crystal & space group & measured & method & remark & calculated band gap [eV] \\
\hline
tetragonal intermetallic Ca$_{8}$Y & No. 139 & - & r²SCAN & - & 0.0 \\
orthorhombic Bi$_{2}$SiO$_{5}$ (bismuth metasilicate) & No. 36 & - & HSE & - & 4.0 \\
orthorhombic In$_{2}$Te$_{3}$ (indium(III) telluride) & No. 44 & In2Te3 (sphalerite, high-temperature, F-43m): band gap = 1.0 eV (298 K, approximate) & HSE & - & 0.9 \\
monoclinic silver copper selenide AgCuSe$_{2}$ & No. 12 & - & HSE & - & 0.0 \\
tetragonal gallium aluminum antimonide GaAlSb$_{2}$ & No. 115 & - & GW (G0W0 from HSE06) & - & 1.4 \\
Sr3B2S6 & C2/c & - & HSE & - & 3.3 \\
orthorhombic Ba$_{2}$GeS$_{4}$ & No. 62 & - & HSE & - & 3.4 \\
monoclinic lithium neodymium ruthenium oxide LiNd$_{2}$RuO$_{6}$ & No. 14 & - & HSE & 4f levels left out & 2.6 \\
monoclinic Ba$_{8}$O$_{17}$Sb$_{4}$ & No. 8 & - & GW (G0W0 from r2SCAN) & - & 3.7 \\
orthorhombic Ba$_{3}$OSb$_{2}$ & No. 55 & - & HSE & - & 0.9 \\
monoclinic titanium vanadium oxide Ti$_{2}$VO$_{5}$ & No. 15 & - & r²SCAN & - & 0.3 \\
antiperovskite Mn$_{3}$NSn & - & - & r²SCAN & - & 0.0 \\
berlinite-type gallium phosphate & - & band gap = 7.1 eV & G0W0 with spin-orbit coupling & - & 8.3 \\
trigonal Sb$_{2}$SnTe$_{3}$ & No. 156 & - & HSE & - & 0.0 \\
rhombohedral Mg$_{2}$SeTe & No. 160 & - & HSE & - & 2.6 \\
orthorhombic Li$_{2}$MgS$_{4}$Si & No. 31 & - & PBE0 & - & 5.2 \\